Simulation summary

## BaCo2Ge2 (I4/mmm), Zn on the Co site, dopant: Zn, 10%
DFT (PBEsol) results
DOS near EF (about ±0.4 eV): 0.681 states/eV per atom

## AuAg4 (R-3m), (10-11) surface, 4.9 Å film
HSE12s results
theoretical electronic band gap: 0.00 eV

## Ru2RhNi2Al5 (P4mm)
PET-OMat-S (machine-learned potential) results
elastic tensor component C44: 107.5 GPa
Poisson's ratio (Hill): 0.273
longitudinal sound speed in the polycrystalline material: 6.508 km/s
shear sound speed (polycrystalline): 3.634 km/s
elastic-constant Debye temperature TD: 512.5 K

## Ti3Ga2O (P4132), Al on the Ga site, 1 of 8 replaced
vdW-DF2 results
DOS near EF (about ±0.4 eV): 0.496 states/eV per atom

## (100) PdAgO2 surface (C2/m), d_slab = 17.2 Å
DFT (r2SCAN) results
valence band maximum below the vacuum level: 4.28 eV

## (100) Cu2AlBSe4 surface (I-4), d_slab = 10.8 Å
hybrid DFT (HSE06) results
theoretical minimum direct energy gap: 1.426 eV

## NbWMo2C2 (P21), (001) surface, 18.2 Å film
DFT (PBEsol) results
electron work function: 3.96 eV

## TiW2NbO8 (Pmm2), Ta on the W site (site 2 of 2), 1 of 4 replaced
optB86b-vdW results
remark: doubtful: it includes the strain energy of another functional's geometry
substitution energy E_sub: -2.98 eV

## Mn2Co3Ga (P-3m1), Al substituting for Ga, 1 in 6
DFT (PBEsol) results
DOS near EF (about ±0.4 eV): 0.706 states/eV per atom
spin polarization near the Fermi level: 72.14 %
net spin magnetisation per cell: 48.02 Bohr magnetons
largest local spin magnetic moment μ_spin: 2.633 Bohr magnetons

## W4Mo5 (I4/mmm)
PET-MAD-S 1.6 (machine-learned potential) results
formation energy per atom: -0.01 eV atom⁻¹

## TaCo2Cu (P4/mmm)
DFT (PBEsol) results
remark: doubtful: the average over energy may be far from the value at the Fermi level itself, and can even change the other way
DOS near EF (about ±0.4 eV): 0.294 states/eV per atom

## Cs2UBr6 (Fm-3m), (111) surface, 6.4 Å film
DFT (r2SCAN) results
remark: doubtful
DOS near EF (about ±0.2 eV): 0.539 states/eV per atom
spin polarization near the Fermi level: 100 %

## Ba2NiOsO6 (Fm-3m), S on the O site, 1 of 24 replaced
DFT (r2SCAN) results
average distance from the impurity site to the 2 nearest atoms: 2.232 Å
change in average atomic volume: 3.478 %

## YSi2 (P6/mmm)
DFT (r2SCAN) results
DOS near EF (about ±0.4 eV): 0.508 states/eV per atom

## HfTi2Te6, V substituting for Ti in a sheet, 1 in 8
r²SCAN+rVV10 results
electron work function: 5.17 eV

## (11-20) ordered Rb0.5K2.5P surface (P3m1), d_slab = 8.5 Å
hybrid DFT (HSE06) results
E_vac − E_CBM: 2.00 eV

## Fe2Al (I4/mmm)
rMS-RPBEl results
DOS near EF (about ±0.2 eV): 0.496 states/eV per atom
⟨vF⟩: 4.854 10⁵ m/s
spin polarization near the Fermi level: -23.69 %
largest local spin magnetic moment μ_spin: 2.422 Bohr magnetons

## CeAg2In Heusler compound
DFT (r2SCAN) results
magnetization M: 0.27 μ_B/atom

## Mn3WO6 (R-3)
DFT (r2SCAN) results
remark: not the ground state
lattice parameter a: 8.870 Å
cell length c: 10.44 Å
observed: a = 8.893, c = 10.478 Å (diffraction)

## delafossite AgInO2 (R-3m), Te on the In site, 1 of 7 replaced
DFT (PBEsol) results
theoretical largest spacing between adjacent energy levels near the Fermi level: 1.241 eV
theoretical energy of the lowest unoccupied state relative to the highest occupied state: 0.000 eV
observed: undoped AgInO2 (3-layer polytype, R-3m): band gap = 2.05 eV (powder, diffuse reflectance)

## In2GaTe2Se (I4mm), (100) surface, 8.4 Å film
hybrid DFT (HSE06) results
theoretical electronic band gap: 0.00 eV

## PbSnSe2 (R3m), ultrathin sheet, 4L
r²SCAN+rVV10 results
energy of cleavage: 1.16 J/m2

## In7GaP5As3 (P3m1)
M05 results
theoretical largest spacing between adjacent energy levels near the Fermi level: 1.697 eV
theoretical energy of the lowest unoccupied state relative to the highest occupied state: 1.697 eV

## PdCu2In (P4/mmm), Fe on the Cu site, 1 of 16 replaced
DFT (PBEsol) results
DOS near EF (about ±0.4 eV): 0.400 states/eV per atom
spin polarization near the Fermi level: -11.13 %
net spin magnetisation per cell: 2.16 Bohr magnetons
largest local spin magnetic moment μ_spin: 2.500 Bohr magnetons

## In3GaAl4SbAs7 (Pm)
DFT (PBEsol) results
formation energy per atom: -0.26 eV atom⁻¹

## GeSiO4 (I41md), neutral Si-on-Ge antisite, 48-atom cell, from the pure elements
hybrid DFT (HSE06) results
remark: doubtful: it includes the strain energy of another functional's geometry
ΔEf: -3.11 eV

## (10-10) ReB2-type RuB2 surface (P63/mmc), d_slab = 10.0 Å
DFT (r2SCAN) results
electron work function: 4.95 eV

## Hf3Nb4C2N5 (P1), O on the N site (site 3 of 5), 1 of 10 replaced
DFT (r2SCAN) results
remark: doubtful: the cells may differ in a second way, such as a distortion that only some of them made, so their differences needn't come from the stated change
DOS near EF (about ±0.4 eV): 0.279 states/eV per atom

## (110) Pb3Sn2S3Se2 surface (I4mm), d_slab = 11.8 Å
optPBE-vdW results
E_vac − E_CBM: 3.32 eV

## La5Zn2Te (I4/mcm), neutral Zn-on-Te antisite defect, 32-atom host supercell, chemical potentials taken from the elemental phases
PET-OMat-S (machine-learned potential) results
ΔEf: 2.74 eV

## (001) Au6Sn2Bi surface (C2/c), d_slab = 7.0 Å
r²SCAN+D3(BJ) results
DOS near EF (about ±0.2 eV): 0.326 states/eV per atom

## VSe2 (Cmce), sheet, 1 layer
v2-sregTM results
largest local spin magnetic moment μ_spin: 1.047 Bohr magnetons